First-principles data

scandium lead tantalum oxide ScPb₂TaO₆ (Pmm2, orthorhombic); r²SCAN; average electron effective mass: 0.34 m₀
Ag-Cu-Sn compound Ag₅CuSn₂ (Pm, monoclinic), under uniaxial strain of -1.2% in the [001] direction; PBE+D3; density of states N(E) averaged over approximately EF ± 0.2 eV: 0.266 states/eV per atom
α-Sn (Fd-3m); GGA-PBE; V/N: 36.8 Å³/atom; vs lab value: volume 34.19 Å³/atom (diffraction)
GeTiO₄ (P3̄m1, trigonal); HSE03; computed E_gap: 4.36 eV
strontium hafnium zirconium oxide Sr₂HfZrO₆ (P4/mbm, tetragonal); AM05; computed smallest direct gap: 3.753 eV
SnHg₃Se₂Te₂ (Pm, monoclinic); rVV10; ρ: 8.312 g/cm3; mean nearest-neighbour (NN) spacing: 2.930 angstrom; a: 4.274 angstrom; cell length b: 4.290 angstrom; unit-cell parameter c: 12.35 angstrom; interaxial angle β in the conventional cell: 90.04 deg
As₂STe₂ (R3m, rhombohedral); HSE06@PBE; computed E_gap: 0.50 eV
tantalum tungsten chromium carbide TaWCrC (P3̄m1, trigonal), under uniaxial strain of -1.2% in the [0001] direction; GGA-PBEsol; density of states N(E) averaged over approximately EF ± 0.2 eV: 0.774 states/eV per atom
strontium magnesium arsenide SrMg₂As₂ (P3̄m1, trigonal); GGA-PBE; ΔHf: -0.96 eV atom⁻¹
ZrSi₃O₈ (P2/m, monoclinic); GGA-PBE; mean distance between the silicon site and the 6 closest atoms: 1.826 angstrom
GeSi₉ (R3m, rhombohedral), -2.25% biaxial strain in (0001), no Poisson relaxation; PET-OMAD-S (machine-learned potential); energy difference ΔE with respect to the unstrained lattice: 14.26 meV/atom; mean in-plane stress σ∥ (positive = tensile): -5.260 GPa
Sn₃GeO₈ (Cmmm, orthorhombic); MACE-MPA-0+D3(BJ) (machine-learned potential); ΔHf: -1.90 eV atom⁻¹
TiTaMoCo9 (P4mm); MACE-MPA-0 (machine-learned potential); G_VRH: 112.5 GPa; polycrystalline Young's modulus (Hill): 287.5 GPa; elastic stiffness coefficient c11: 323.2 GPa; elastic stiffness coefficient c12: 167.1 GPa; elastic stiffness coefficient c13: 162.1 GPa; elastic stiffness coefficient c33: 310.5 GPa
Ba2FeWO6 (Fm-3m); GGA-PBEsol (remark: doubtful); maximum spin magnetic moment on a single atom: 3.498 μ_B; vs lab value: Ba2FeWO6 (I4/m): ordered moment 3.49 μB (for Fe, 10 K, neutron powder diffraction)
Ge2SSe (R-3m); SevenNet-l3i5 (machine-learned potential) (remark: without LO-TO splitting); highest Γ-point phonon frequency: 213 cm-1
Ga₈Te₂Se₃S₃ (P3m1, trigonal); r2SCAN+rVV10 (remark: doubtful: it includes the strain energy of another functional's geometry); ΔHf: -0.61 eV atom⁻¹
PdPtSbBi (P3m1, trigonal); GGA-PBE (remark: without LO-TO splitting); highest Γ-point phonon frequency: 174 cm-1
strontium zinc tin oxide SrZnSn₂O₆ (R3, rhombohedral); GGA-PBEsol; ρ: 6.304 g/cm3; mean nearest-neighbour (NN) spacing: 2.085 angstrom; a: 5.483 angstrom; unit-cell parameter c: 14.76 angstrom; mean distance between the strontium site and the 6 closest atoms: 2.498 angstrom
Ca₂SbI (P3m1, trigonal); PET-OMat-S (machine-learned potential); lowest zone-center optical phonon frequency (negative if imaginary): 44.53 cm-1
CuNiO4, sheet, +3% biaxial strain in its plane; GGA-PBEsol; vacuum work function: 7.56 eV
breithauptite (NiSb), biaxial ε∥ = -1.5%, (0001) plane; PET-OMat-S (machine-learned potential); energy difference ΔE with respect to the unstrained lattice: 3.185 meV/atom; mean in-plane stress σ∥ (positive = tensile): -2.064 GPa
Hg₇S₄Se₃ (R3m, rhombohedral); Stillinger-Weber (force field); V/N: 26.3 Å³/atom
Cd₅S₃Se₂ (R3m, rhombohedral), at 2 GPa; vdW-DF2; V/N: 28.0 Å³/atom
hafnium niobium aluminum carbide Hf₃Nb₃Al₆C₁₀ (P3̄m1, trigonal); SevenNet-l3i5 (machine-learned potential); lowest zone-center optical phonon frequency (negative if imaginary): 39.00 cm-1
iron tin arsenide Fe₆SnAs (P6̄m2, hexagonal), biaxial ε∥ = -1%, (0001) plane; GGA-PBE; ε⊥ (normal to the (0001) plane): 0.787 %
Ag-Au-Sn compound Ag₅AuSn₂ (Amm2, orthorhombic); SevenNet-0 (machine-learned potential); G_VRH: 9.07 GPa; polycrystalline Young's modulus (Hill): 26.13 GPa; isotropic Poisson ratio (VRH): 0.441; speed of sound (longitudinal, polycrystalline): 2.886 km/s; shear sound speed (polycrystalline): 0.938 km/s; θD from elastic constants: 117.9 K
Cd3S2Te (P3m1), -3% biaxial strain in the (0001) plane, other dimensions held; HSE; computed E_gap: 0.52 eV
B2NP (R3m), +3% biaxial strain in the (0001) plane; DFT-LDA; lowest zone-center optical phonon frequency (negative if imaginary): 290.9 cm-1
Li2MnSiO4 (Fmm2), +1% biaxial strain in the (100) plane; GGA-PBEsol; a: 6.195 angstrom; cell length b: 6.311 angstrom; unit-cell parameter c: 8.585 angstrom; ρ: 3.184 g/cm3; mean nearest-neighbour (NN) spacing: 1.779 angstrom; shortest center-to-vertex distance in the O coordination polyhedron: 1.654 angstrom
Ge3Sb4 (Fd-3m); optB88-vdW; ΔHf: 0.32 eV atom⁻¹
BaSrTi2O6 (Amm2), +1% biaxial strain in the (001) plane; PET-OMAD-S+D3(BJ) (machine-learned potential); V/N: 12.1 Å³/atom
SnGe₄STe₄ (R3m, rhombohedral), biaxial ε∥ = +1.5%, (112̄0) plane; r2SCAN+rVV10; average electron effective mass: 0.24 m₀